DFT results

Task: estimate the DFT (PBEsol) result for Na2TaBiSe6 in R-3, no. 148.
Answer: D(E) averaged from about 0.2 eV below to about 0.2 eV above EF 0.622 states/eV per atom

Q: What does r2SCAN meta-GGA give for AgCu2S2O10 in C2/m, no. 12 (at 7.5 gigapascals) (remark: doubtful: a label or description may not fit the structure that was computed)?
A: The longest Ag–neighbour distance in the first coordination sphere is 2.175 angstrom.

Task: estimate the BLYP result for PdPtNi6 in P-6m2, no. 187 (NM calculation) (remark: doubtful: it includes the strain energy of another functional's geometry).
Answer: total energy relative to the FM-initialised calculation 73.39 meV per Ni atom

Q: What does TM give for CaPb4Te5 in I4/m?
A: The formation energy per atom is -0.65 eV atom⁻¹.

Q: What does MACE-MPA-0 (machine-learned potential) give for Hf2Zr2C3O in R-3m (at 5 GPa)?
A: The mean atomic volume is 12.4 A^3/atom.

Task: estimate the AM05 result for LaBiAl2O6 in P4/mmm, no. 123 (remark: doubtful: it includes the strain energy of another functional's geometry).
Answer: formation energy per atom -2.82 eV atom⁻¹

Task: estimate the r2SCAN meta-GGA result for MnFe5Ni2 in P4_2/mmc, no. 131.
Answer: net magnetization 2.42 μB/atom

Task: estimate the r2SCAN meta-GGA result for Sr4CuAuSb2 in P4/mmm, no. 123.
Answer: Debye characteristic temperature from elastic data 213.3 K

Task: estimate the r2SCAN meta-GGA result for Ce2CuAuO2S2 in P2_1/m, no. 11.
Answer: net magnetization 0.17 μB/atom

Task: estimate the DFT-LDA result for In4P2BiSb in Pmm2, no. 25.
Answer: formation energy per atom -0.05 eV atom⁻¹

Q: What does SevenNet-0 (machine-learned potential) give for Y2Ni3 in Cmce, no. 64?
A: The arithmetic mean of the Voigt and Reuss shear moduli is 25.03 GPa, the Hill Young's modulus EH is 69.34 GPa, the Poisson's ratio νH in the Hill approximation is 0.385, the longitudinal wave velocity of the polycrystalline aggregate is 4.487 km s⁻¹, the polycrystalline transverse sound velocity is 1.942 km s⁻¹ and the Debye characteristic temperature from elastic data is 250.6 K.

Task: estimate the rVV10 result for CF3I in Cmce, no. 64 (at 0.5 gigapascals) (remark: without LO-TO splitting).
Answer: highest phonon wavenumber at q = 0 (without LO–TO splitting) 1089 cm⁻¹

Task: estimate the PBEsol+SOC result for NbCuAl in Imma, no. 74 (cell parameters taken from ZrCuAl).
Answer: D(E) averaged from about 0.2 eV below to about 0.2 eV above EF 0.613 states/eV per atom

Task: estimate the r2SCAN meta-GGA result for HfTa3C3Si in R3m, no. 160.
Answer: D(E) averaged from about 0.2 eV below to about 0.2 eV above EF 0.460 states/eV per atom

Q: What does HSE06 hybrid DFT give for TaFeSb in P6_3mc, no. 186?
A: The computed bandgap is 0.27 eV.
Experiment gives TaFeSb (F-43m) a band gap of 0.53 eV (room-temperature FTIR reflectance).

Task: estimate the WC result for PdFeCl4 in I-4 (spins up-down-up-down) (remark: doubtful).
Answer: energy difference E − E(ferromagnetic start) 62.29 meV per Fe atom